Simulation summary

DFT-r2SCAN run on Zr8W in I4/mmm, +1% biaxial strain in the (001) plane, other dimensions held finished: calculated VBM–CBM gap = 0.00 eV
WC run on tetragonal ZnLiCsTe₂ in I4̄m2, #119 finished: calculated VBM–CBM gap = 1.54 eV
HSE06+D3 run on triclinic C₅₂H₄₆S₄ in P1̄, #2 finished: calculated VBM–CBM gap = 2.66 eV
DFT-HSE06 run on tetragonal W₂AgLaO₈ in I4̄, #82 finished: calculated VBM–CBM gap = 4.77 eV
DD-PBE0 run on orthorhombic V₂Mg₃O₈ in Cmce, #64 finished: calculated VBM–CBM gap = 5.80 eV; vs experiment: optical gap 3.85 eV (fundamental absorption boundary, optical absorption)
DFT-PBEsol run on triclinic Pb₂Mg₂SbPAs₂ in P1, #1 finished: calculated VBM–CBM gap = 0.00 eV
rMS-RPBEl run on tetragonal In₂AlMnCa in P4/mmm, #123, constrained to the BaMnAlIn₂ lattice finished: calculated VBM–CBM gap = 0.00 eV
DFT-HSE06 run on tetragonal AlZn₃Pt₄ in I4/mmm, #139 finished: calculated VBM–CBM gap = 0.00 eV
HSE12 run on monoclinic Cu₄Ge₂TeSSe₄ in Cm, #8, biaxial ε∥ = -1%, (010) plane finished: calculated VBM–CBM gap = 1.29 eV
r2SCANh run on tetragonal Na₂HCl in P4/mmm, #123 finished: calculated VBM–CBM gap = 4.61 eV
DFT-r2SCAN run on rhombohedral BaNa₄As₂ in R3̄m, #166, biaxial ε∥ = +2%, (101̄0) plane finished: calculated VBM–CBM gap = 1.01 eV
DFT-HSE06 run on tetragonal Al₃GaPd₄La₂ in P4̄m2, #115, -2.4% [001] uniaxial strain finished: calculated VBM–CBM gap = 0.00 eV
PBEsol+D3(BJ) run on Cu2ZnGeS2Te2 in C2 finished: calculated VBM–CBM gap = 0.18 eV
DFT-r2SCAN run on La3AsS3 in P21/m, +1.6% uniaxial strain along [001], other dimensions held finished: calculated VBM–CBM gap = 0.65 eV
v2-sregTM run on monoclinic MnGeSe₄ in P2/m, #10, in the ferromagnetic phase finished: calculated VBM–CBM gap = 0.00 eV
DFT-HSE06 run on RbZnInCl6 in P312 finished: calculated VBM–CBM gap = 5.22 eV
DFT-r2SCAN run on layered perovskite RuSr₂O₄, pressure: 10 GPa finished: calculated VBM–CBM gap = 0.00 eV
DFT-HSE06 run on tetragonal TiSiP in P4/nmm, #129, +1.5% [110] uniaxial strain finished: calculated VBM–CBM gap = 0.00 eV
DFT-r2SCAN run on cubic TiZr₃O₈ in P4̄3m, #215, (001) in-plane biaxial strain of +2.4%, no out-of-plane cell relaxation finished: calculated VBM–CBM gap = 3.74 eV
HISS run on Ru6Cu2IrCo6 in Cm, -0.8% uniaxial strain along [001] (remark: not the ground state) finished: calculated VBM–CBM gap = 0.00 eV
r2SCAN+D4 run on orthorhombic In₅La₄Te₁₃ in Pbam, #55 finished: calculated VBM–CBM gap = 0.00 eV
HSE12 run on rhombohedral Sr₄Te₃ in R3̄m, #166, -0.8% [11̄00] uniaxial strain finished: calculated VBM–CBM gap = 0.00 eV
optB88-vdW run on tetragonal Pd₅TaSi in P4/mmm, #123 finished: calculated VBM–CBM gap = 0.00 eV
r2SCAN0 run on CaIn2SiO6 in Cc, -3.6% biaxial strain in the (001) plane finished: calculated VBM–CBM gap = 5.03 eV
HISS run on hexagonal Cu₆GdLaCa in P6̄m2, #187 finished: calculated VBM–CBM gap = 0.00 eV
evGW0@r2SCAN run on W2MoSe3STe2 in P1, P1 order with 46% unlike pairs finished: calculated VBM–CBM gap = 1.32 eV
HSE06+D3(BJ) run on monoclinic S₂As₂O₉ in P2₁/c, #14, pressure: 2 GPa finished: calculated VBM–CBM gap = 6.03 eV
DFT-HSE06 run on wolframite-type MoNiO₄ in P2/c, #13 finished: calculated VBM–CBM gap = 2.82 eV; vs experiment: band gap 1.7 eV (polycrystal, 295 K, optical reflectance edge)
PBE0-1/3 run on orthorhombic AgMg₂F₅ in Cmcm, #63 finished: calculated VBM–CBM gap = 6.05 eV
DFT (LDA) run on rhombohedral GaHfS₂ in R3̄m, #166 finished: calculated VBM–CBM gap = 0.00 eV
DFT-r2SCAN run on hexagonal Ga₂PdPtV₂ in P6̄m2, #187 (remark: not the ground state; doubtful) finished: calculated VBM–CBM gap = 0.00 eV
WC run on orthorhombic SnZnP₁₄ in Pnma, #62 (remark: doubtful: the k-points may have missed a band edge, or a crossing of bands) finished: calculated VBM–CBM gap = 0.69 eV; vs experiment: band gap 1.6 eV